{"compound": "trigonal ordered HgS₀.₅Se₀.₅", "space_group": "#156", "system": "uniaxial strain ε = +2% along [0001]", "method": "vdW-DF", "min. optical phonon freq. at Γ (imag. as negative) [cm⁻¹]": 25.32}
{"compound": "trigonal ordered ZnS₀.₇₅Se₀.₂₅", "space_group": "#156", "system": "uniaxial strain ε = +1% along [0001]", "method": "Stillinger-Weber (force field)", "energy relative to the unstrained structure [meV/atom]": 0.546, "applied uniaxial stress (σ > 0 for tension) [GPa]": 0.844}
{"compound": "monoclinic ZrHf₂SiO₈", "space_group": "#6", "method": "GGA-PBEsol", "formation energy per atom [eV/atom]": -3.29}
{"compound": "monoclinic Hf₅ZrN₆", "space_group": "#10", "system": "(001) in-plane biaxial strain of -1%", "method": "r²SCAN", "electronic DOS in a window of about ±0.4 eV centered on the Fermi energy [states/eV per atom]": 0.271, "energy relative to the unstrained structure [meV/atom]": 3.929, "average in-plane normal stress (+ tensile, − compressive) [GPa]": -5.114}
{"compound": "antifluorite Mg₂Pb", "expt.": "volume = 26.62 Å³/atom (diffraction)", "method": "CHGNet 0.3.0 (machine-learned potential)", "mean atomic volume [A^3/atom]": 27.9}
{"compound": "orthorhombic TaRuO₄", "space_group": "#31", "method": "DFT-LDA", "electronic DOS in a window of about ±0.4 eV centered on the Fermi energy [states/eV per atom]": 0.413}
{"compound": "CaSnCl4", "space_group": "P4/nmm", "system": "at 3 GPa", "method": "GLLB-SC", "remark": "doubtful", "effective mass of electrons [m_e]": 0.78}
{"compound": "trigonal ordered Si₀.₅Ge₀.₅", "space_group": "#156", "system": "(0001) in-plane biaxial strain of +0.8%", "expt.": "Si0.5Ge0.5 (diamond-type random alloy, Fd-3m): highest zone-centre phonon = 490 cm⁻¹ (film, 300 K, Raman scattering)", "method": "GFN1-xTB (tight binding)", "remark": "without LO-TO splitting", "highest-frequency Γ mode without LO–TO splitting [cm⁻¹]": 423}